We ran rev-vdW-DF2 on a neutral native Ca interstitial (Ca_i) in Ca1 Pd2 Sn1 in P63/mmc, no. 194 (32-atom simulation cell) and found that its density of electronic states g(E) within roughly 0.4 eV on either side of the Fermi level is 0.461 states/eV per atom.
When Pd at the Ni position (Pd_Ni) in Cu1 Ni1 Ru2 in P2/m, no. 10 (1-in-8 replacement) is calculated with HSE06, the density of electronic states g(E) within roughly 0.4 eV on either side of the Fermi level is 0.844 states/eV per atom.
We ran HSE06 on a neutral Si vacancy defect (Vac_Si) (next to 4 Hf, 4 Si and 1 Ti) in Hf1 Nb1 Si6 Ti1 in Cm, no. 8 (36-atom simulation cell) and found that its density of electronic states g(E) within roughly 0.4 eV on either side of the Fermi level is 0.439 states/eV per atom.
When As1 Cu2 P1 Si2 Zr2 in P4mm, no. 99 is calculated with HISS, the density of electronic states g(E) within roughly 0.4 eV on either side of the Fermi level is 0.130 states/eV per atom.
We ran HSE06 on In at the Au position (In_Au) in Au1 Nb3 in Pm-3n, no. 223 (1-in-8 replacement) and found that its density of electronic states g(E) within roughly 0.4 eV on either side of the Fermi level is 0.926 states/eV per atom.
When Pb at the Si position (Pb_Si) in Hf5 Si3 in P63/mcm, no. 193 (1-in-12 replacement) is calculated with r2SCAN, the density of electronic states g(E) within roughly 0.4 eV on either side of the Fermi level is 0.466 states/eV per atom.
We ran v2-sregTM on Ir at the In position (Ir_In) in CuAl2-type AgIn2 (1-in-16 replacement) and found that its density of electronic states g(E) within roughly 0.4 eV on either side of the Fermi level is 0.394 states/eV per atom.
When As3 Sc1 Te3 Y5 in Cm, no. 8 is calculated with rMS-RPBEl, the density of electronic states g(E) within roughly 0.4 eV on either side of the Fermi level is 0.383 states/eV per atom.
We ran HSE12s on Mg1 Ru5 Y6 in C2/m, no. 12 and found that its density of electronic states g(E) within roughly 0.4 eV on either side of the Fermi level is 0.461 states/eV per atom.
When Ta substituting for Ti (next to 12 Ti) in Ti4Zn in I4/mmm (1 in 20) is calculated with r2SCAN, the density of electronic states g(E) within roughly 0.4 eV on either side of the Fermi level is 1.138 states/eV per atom.
When a neutral Al vacancy defect (Vac_Al) in Ag7 Al1 in Fm-3m, no. 225 (32-atom simulation cell) is calculated with r2SCAN+rVV10, the density of electronic states g(E) within roughly 0.4 eV on either side of the Fermi level is 0.255 states/eV per atom.
When a neutral Ag vacancy defect (Vac_Ag) (6-fold site) in Ag1 Cl3 Cs1 in I4/mmm, no. 139 (40-atom simulation cell) is calculated with PBEsol, the density of electronic states g(E) within roughly 0.4 eV on either side of the Fermi level is 0.250 states/eV per atom.
We ran HSE12 on CuIrRu8Ni6 in C2/m and found that its density of electronic states g(E) within roughly 0.4 eV on either side of the Fermi level is 0.708 states/eV per atom and its energy of mixing ΔE_mix (reference states: CuRu4Ni3 and IrRu4Ni3, both in space group P2/m) is 4.690 meV/atom.
We ran LAK on Al2 B2 Ga1 N2 P3 in Imm2, no. 44 and found that its density of electronic states g(E) within roughly 0.4 eV on either side of the Fermi level is 0.062 states/eV per atom.
When Cu5AlP in P4/mmm is calculated with r2SCAN+SOC, the density of electronic states g(E) within roughly 0.4 eV on either side of the Fermi level is 0.292 states/eV per atom.
We ran v2-sregTM on Sc4Ga5Al in P4/m and found that its density of electronic states g(E) within roughly 0.4 eV on either side of the Fermi level is 0.471 states/eV per atom.
When Nb at the Ta position (Nb_Ta) (4-fold site) in S7 Ta2 Te1 W2 in P1, no. 1 (1-in-4 replacement) is calculated with HSE06+D3(BJ), the density of electronic states g(E) within roughly 0.4 eV on either side of the Fermi level is 0.337 states/eV per atom.
We ran HSE06 on Al4 Ca2 La1 Si4 Y1 in C2/m, no. 12 and found that its density of electronic states g(E) within roughly 0.4 eV on either side of the Fermi level is 0.329 states/eV per atom, its GH is 51.28 GPa, its Young's modulus (Voigt–Reuss–Hill average) is 123.3 GPa, its highest phonon frequency at q = 0 for the cell used in the calculation is 467.9 1/cm, its energy of mixing ΔE_mix (reference states: CaLaAl2Si2 and CaYAl2Si2, both in space group P-3m1) is 4.915 meV/atom and its Poisson's ratio (Voigt–Reuss–Hill average) is 0.202.
When Zn at the Ge position (Zn_Ge) (next to 10 Mo) in Ge3 Mo5 in C2/c, no. 15 (1-in-12 replacement) is calculated with HSE06, the density of electronic states g(E) within roughly 0.4 eV on either side of the Fermi level is 0.416 states/eV per atom.
We ran HSE06 on Rh1 Ti1 Zn1 in P-3m1, no. 164 and found that its density of electronic states g(E) within roughly 0.4 eV on either side of the Fermi level is 0.390 states/eV per atom.
When As1 Ru5 Ta2 in Pbam, no. 55 is calculated with SCAN+rVV10, the density of electronic states g(E) within roughly 0.4 eV on either side of the Fermi level is 0.432 states/eV per atom.
We ran MS0 on Ru7 Ta4 Ti1 in P3m1, no. 156 and found that its density of electronic states g(E) within roughly 0.4 eV on either side of the Fermi level is 1.053 states/eV per atom.
When a neutral Mn vacancy defect (Vac_Mn) in Mn1 Pt2 Zr1 in I4/mmm, no. 139 (32-atom simulation cell) is calculated with PBEsol, the density of electronic states g(E) within roughly 0.4 eV on either side of the Fermi level is 0.671 states/eV per atom, the spin polarisation near the Fermi level is -41.03 %, the total magnetic moment per cell is 24.49 Bohr magnetons and the maximum spin magnetic moment on a single atom is 3.738 Bohr magnetons.
When a neutral Al vacancy defect (Vac_Al) in Al2 Cu3 Ti1 in P63/mmc, no. 194 (48-atom simulation cell) is calculated with PBEsol, the density of electronic states g(E) within roughly 0.4 eV on either side of the Fermi level is 0.507 states/eV per atom.
We ran HSE06 on Pt substituting for Pd in MoSi2-type Ti2Pd in I4/mmm (1 in 9) and found that its density of electronic states g(E) within roughly 0.4 eV on either side of the Fermi level is 0.499 states/eV per atom.
When Al at the Ge position (Al_Ge) (next to 2 Ge and 6 Sc) in Ge2 Sc1 in Cmcm, no. 63 (1-in-36 replacement) is calculated with r2SCAN+SOC, the density of electronic states g(E) within roughly 0.4 eV on either side of the Fermi level is 0.386 states/eV per atom.
When Ta at the vanadium position (Ta_V) in Ir1 V3 Zr2 in R-3m, no. 166 (1-in-12 replacement) is calculated with PBEsol, the density of electronic states g(E) within roughly 0.4 eV on either side of the Fermi level is 0.881 states/eV per atom.
We ran PBEsol on C1 N1 Nb1 Ti1 in P-6m2, no. 187 and found that its density of electronic states g(E) within roughly 0.4 eV on either side of the Fermi level is 0.485 states/eV per atom, its GH is 86.65 GPa, its Young's modulus (Voigt–Reuss–Hill average) is 232.3 GPa, its C11 is 318.2 GPa, its C12 is 257.2 GPa and its C13 is 107.1 GPa. In experiments on C1 N1 Nb1 Ti1 (alloy, Fm-3m), the Young's modulus is 460 GPa (sound velocity).
We ran r2SCAN on Bi substituting for Pt in L12 Pt3In in Pm-3m (8.33% Bi) and found that its density of electronic states g(E) within roughly 0.4 eV on either side of the Fermi level is 0.339 states/eV per atom.
We ran r2SCAN on Zn at the Mg position (Zn_Mg) in Ag1 Mg1 Sr2 in P4/mmm, no. 123 (1-in-8 replacement) and found that its density of electronic states g(E) within roughly 0.4 eV on either side of the Fermi level is 0.782 states/eV per atom.
When Ba3Zr2O6 in I4/mmm is calculated with r2SCAN (remark: doubtful: the average over energy may be far from the value at the Fermi level itself, and can even change the other way), the density of electronic states g(E) within roughly 0.4 eV on either side of the Fermi level is 0.183 states/eV per atom.
When Sc4PtZn2Ga in R-3m is calculated with PBEsol, the density of electronic states g(E) within roughly 0.4 eV on either side of the Fermi level is 0.596 states/eV per atom.